Simulation summary

Q: What does PBE give for NbWAl [P-6m2]?
A: The softest optical mode frequency at q = 0 (negative if unstable) is -215.3 1/cm.

Q: What does PBE give for Cu2InGaSe4 [I-4] (+3% biaxial strain in the (001) plane, other dimensions held)?
A: The E_strained − E_unstrained is 14.92 meV per atom and the mean in-plane normal stress in the tension-positive convention is 3.211 GPa.

Q: What does LDA give for rhombohedral Al2Ga3InN6 [#146] (+3% biaxial strain in the (0001) plane, other dimensions held)?
A: The m_e* is 0.17 m_e.

Task: estimate the r2SCAN+rVV10 result for rhombohedral Al2I2P2Zn [#160] (at 4 GPa).
Answer: near-Fermi-level density of states (DOS, window half-width ≈ 0.4 eV) 0.341 states/eV per atom

Task: estimate the r2SCAN result for monoclinic C2SiTa [#6] (-2.25% uniaxial strain along [001]).
Answer: cell length a 5.725 Å, b lattice parameter 3.224 Å, cell length c 13.18 Å, mass density 7.952 g/cc, average nearest-neighbor distance 1.933 Å and shortest Ta–neighbor distance in the first coordination shell 2.020 Å

Measurements on unstrained BaTiO3 (Pm-3m) find a band gap of 3.41 eV (thermal gap from high-temperature equilibrium conductivity (above 600 C), conductivity minimum vs PO2).
Q: What does r2SCAN+rVV10 give for BaTiO3 [Pm-3m] (on the lattice of SrTiO3)?
A: The calculated electronic band gap is 2.3 eV.

Q: What does PET-OMat-S (machine-learned potential) give for cubic Al4HgMnSe8 [#216] (remark: not the ground state)?
A: The longitudinal wave speed c_L in a polycrystal is 4.398 km/s, the isotropic aggregate V_S is 2.280 km/s and the Debye temperature from elastic constants is 266.9 K.

Q: What does PBEsol give for rhombohedral CCdO3 [#167] (on the lattice of FeCO3)?
A: The calculated lowest direct bandgap is 4.343 eV.

Task: estimate the PBE result for monoclinic O5TaV [#6].
Answer: mass density 5.730 g/cc, average nearest-neighbor distance 1.830 Å, cell length a 3.838 Å, b lattice parameter 3.678 Å, cell length c 6.517 Å and β angle of the conventional unit cell 100.8 deg

Q: What does PET-OMat-S (machine-learned potential) give for rhombohedral P3Sn [#166] (+1.5% uniaxial strain along [0001])?
A: The softest optical mode frequency at q = 0 (negative if unstable) is 72.70 1/cm.

Task: estimate the PBEsol result for tetragonal Hf2O9Pb3Zr [#123].
Answer: ΔH_f -2.6 eV atom⁻¹

When unstrained AlLaO3 (perovskite, R-3c) is measured, the band gap is 5.6 eV.
Q: What does GW (G₀W₀@PBE) give for cubic perovskite AlLaO3 (-1.5% uniaxial strain along [110])?
A: The calculated lowest direct bandgap is 4.781 eV.

Q: What does PBEsol give for a two-dimensional (2D) nanosheet of Se2Sn?
A: The softest optical mode frequency at q = 0 (negative if unstable) is 109.0 1/cm.

Task: estimate the HSE06@PBE result for Ga2SeS [P3m1] (-1.5% biaxial strain in the (0001) plane).
Answer: calculated lowest direct bandgap 2.272 eV

Q: What does LDA give for rhombohedral BrHg2P [#160]?
A: The mean atomic volume is 28 Å3/atom.

Task: estimate the PBEsol result for tetragonal Al3Cu [#123].
Answer: mass density 4.082 g/cc, average nearest-neighbor distance 2.640 Å, cell length a 2.778 Å, cell length c 7.617 Å and shortest Cu–X distance (X any atom) 2.594 Å

Task: estimate the PBE+D3(BJ) result for beta-quartz O2Si (remark: doubtful: it includes the strain energy of another functional's geometry).
Answer: relative energy vs. the I-4m2 polymorph -60.40 meV per atom

Task: estimate the PBEsol result for Sc4Al3N7 [R-3m] (+2% biaxial strain in the (0001) plane).
Answer: mean atomic volume 10 Å3/atom

Q: What does revPBE give for orthorhombic MoNb2O8Zr [#25] (-3% uniaxial strain along [010])?
A: The near-Fermi-level density of states (DOS, window half-width ≈ 0.4 eV) is 0.834 states/eV per atom.

In experiments on GaTe0.5Se0.5 (alloy, monoclinic, C2/m), the band gap is 1.8 eV (nanostructure, photoluminescence).
Q: What does PBE+D3(BJ) give for rhombohedral ordered GaTe0.5Se0.5 [#160] (-1.5% biaxial strain in the (0001) plane)?
A: The calculated lowest direct bandgap is 0.535 eV.

Task: estimate the PBEsol result for orthorhombic Hf2MgO5 [#63].
Answer: Hill-averaged shear modulus G_H 66.53 GPa, modulus of elasticity (Hill average) 175.4 GPa, Poisson's ratio from the Hill-averaged bulk and shear moduli 0.318, longitudinal wave speed c_L in a polycrystal 5.835 km/s and isotropic aggregate V_S 3.013 km/s

Q: What does PBE give for tetragonal BaO2 [#139]?
A: The m_e* is 0.57 m_e.

Task: estimate the PBEsol result for orthorhombic NbO4V [#65] (-2.4% uniaxial strain along [100]).
Answer: longest V–X distance (X = first-shell neighbor) 1.980 Å and mean transverse strain ε_trans 0.583 %

Q: What does PBE+D3(BJ) give for monoclinic Cl4Ti [#13] (remark: doubtful)?
A: The m_e* is 3.79 m_e.

Q: What does AM05 give for hexagonal Al3N8V3 [#174] (+0.75% shear strain between [1-100] and [0001])?
A: The calculated electronic band gap is 0.0 eV.

Task: estimate the PBE+D3(BJ) result for trigonal Ga5In3Se5Te3 [#156] (+1.6% biaxial strain in the (11-20) plane).
Answer: out-of-plane strain ε_⊥ for the (11-20) orientation -0.717 %

Q: What does r2SCAN+D3(BJ) give for SnPtSSe3 [P3m1]?
A: The ΔH_f is -0.5 eV atom⁻¹.

Q: What does PBEsol give for monoclinic ordered NiGe0.5Si0.5 [#11] (+2.4% uniaxial strain along [100])?
A: The cell length a is 5.352 Å, the b lattice parameter is 3.329 Å, the cell length c is 5.642 Å, the mass density is 7.206 g/cc, the average nearest-neighbor distance is 2.300 Å and the shortest Ge–neighbor distance in the first coordination shell is 2.335 Å.

Task: estimate the r2SCAN result for MgWO4 [I41/amd].
Answer: m_e* 1.67 m_e

Q: What does PBEsol give for tetragonal GaNNiV2 [#123]?
A: The mean atomic volume is 11 Å3/atom.

When AgGaS2 (I-42d) is measured, the volume is 21.30 Å³/atom (diffraction).
Q: What does PET-OMAD-S (machine-learned potential) give for rhombohedral AgGaS2 [#160]?
A: The mean atomic volume is 19 Å3/atom.

Q: What does r2SCAN give for orthorhombic CoPW [#62] (at 6 GPa)?
A: The calculated electronic band gap is 0.0 eV.